Au₂AgSn₄ (No. 166); r²SCAN+SOC; mean density of states in a window of roughly ±0.2 eV centred on EF 0.372 states/eV per atom
Zn₆Hg₂S₆TeSe (No. 44), +1.6% biaxial strain in the (001) plane, other dimensions held; HSE06; mean nearest-neighbour distance 2.420 Å; shortest Te nearest-neighbour distance 2.617 Å; largest Te–ligand distance in the first coordination shell 2.628 Å
ScNbMnFe (No. 216); PBEsol; ρ 7.325 g/cm3; mean nearest-neighbour distance 2.636 Å; lattice constant a 6.086 Å; average Sc-site bond length (8 nearest neighbors) 2.636 Å
Sn2CdS3 (I4/mmm), I4mm order; r²SCAN+D3(BJ); mean density of states in a window of roughly ±0.4 eV centred on EF 0.061 states/eV per atom; E − E(I4/mmm ordering) 0.000 meV/atom
Ba₂Pt₃CuSn₄ (No. 115); HSE06; V/N 24.0 Å^3/atom
LiOsF6 (R-3); BEEF-vdW; net magnetic moment μ 0.38 Bohr magnetons per atom
GeS (germanium monosulfide) (No. 225), on the lattice of GeSe; PBEsol (remark: doubtful: the gap is so narrow that the bands may be crossed or inverted); calculated minimum direct band gap 0.054 eV [expt.: unstrained GeS (Pnma): smallest direct gap 1.6 eV (single crystal, room-temperature absorption)]
Lu2Pd5PtSi (Cm); PBEsol; mean density of states in a window of roughly ±0.2 eV centred on EF 0.283 states/eV per atom
PbSnTe₂ (No. 38); rev-vdW-DF2; calculated bandgap 0.24 eV
Sr₂AuSb (No. 225); PET-OMat-S (machine-learned potential); Voigt–Reuss–Hill shear modulus 20.60 GPa; polycrystalline Young's modulus (Hill) 52.23 GPa; second-order elastic constant C11 76.14 GPa; second-order elastic constant C12 18.13 GPa; second-order elastic constant C44 16.34 GPa; Poisson's ratio νH in the Hill approximation 0.268
Zr₂O (No. 164); r²SCAN+rVV10; mean density of states in a window of roughly ±0.2 eV centred on EF 0.277 states/eV per atom; mean Fermi speed 5.991 10⁵ m/s
L12 Pt₃Ga; LDA; V/N 14.5 Å^3/atom [expt.: Pt3Ga (P4/mbm): volume 14.76 Å³/atom (diffraction)]
Ag (silver), +1.5% biaxial strain in the (111) plane; MS-PBEl (remark: doubtful: the k-mesh, or the interpolation on it, may be too coarse); V/N 17.5 Å^3/atom [expt.: unstrained Ag (Fm-3m): volume 16.87 Å³/atom (diffraction)]
C₁₈H₁₂N₂Se₂ (No. 2), at 4 GPa; r²SCAN+D3(BJ); mean density of states in a window of roughly ±0.4 eV centred on EF 0.051 states/eV per atom
K₃Rb₃H₄F₂ (No. 5); vdW-DF2; formation energy from the elements -1.23 eV per atom
HfVO₄ (No. 12), +1.6% biaxial strain in the (001) plane; PET-OMat-S (machine-learned potential); strain energy Es 5.945 meV/atom; mean in-plane stress (negative in compression) 4.310 GPa
half-Heusler LiInGe; MACE-MPA-0 (machine-learned potential); V/N 21.5 Å^3/atom
C8H6N2O2Te4 (P-1), at 1.5 GPa; HSE06+D3(BJ) (remark: doubtful); calculated minimum direct band gap 0.382 eV
Hg₂BiSbO₆ (No. 148); r2SCAN (remark: doubtful: two programs disagree under PBEsol); k (589 nm) 0.010
V4Mn4Co (I4/mmm); r2SCAN (remark: doubtful); mean density of states in a window of roughly ±0.2 eV centred on EF 0.702 states/eV per atom; spin polarisation near the Fermi level 16.76 %; largest local magnetic moment (spin contribution) 2.913 Bohr magnetons
Lu (lutetium) (No. 194), -0.75% uniaxial strain along [11-20]; r2SCAN (remark: without LO-TO splitting); maximum zone-center phonon frequency (no LO-TO splitting) 127 1/cm
Mg₂SnSe₄ (No. 227), +1.6% biaxial strain in the (001) plane; MS0; strain energy Es 2.731 meV/atom; mean in-plane stress (negative in compression) 1.110 GPa
ordered W₀.₅Mo₀.₅O₃, 2D sheet, +1% biaxial strain in its plane; r2SCAN; strain energy Es 1.970 meV/atom; average in-plane stress σ2D (+ tensile, − compressive) 2.048 N/m
C₄H₅IN₂O (No. 2), at 8 GPa; rVV10; hole conductivity effective mass (directional harmonic mean) 2.592 m₀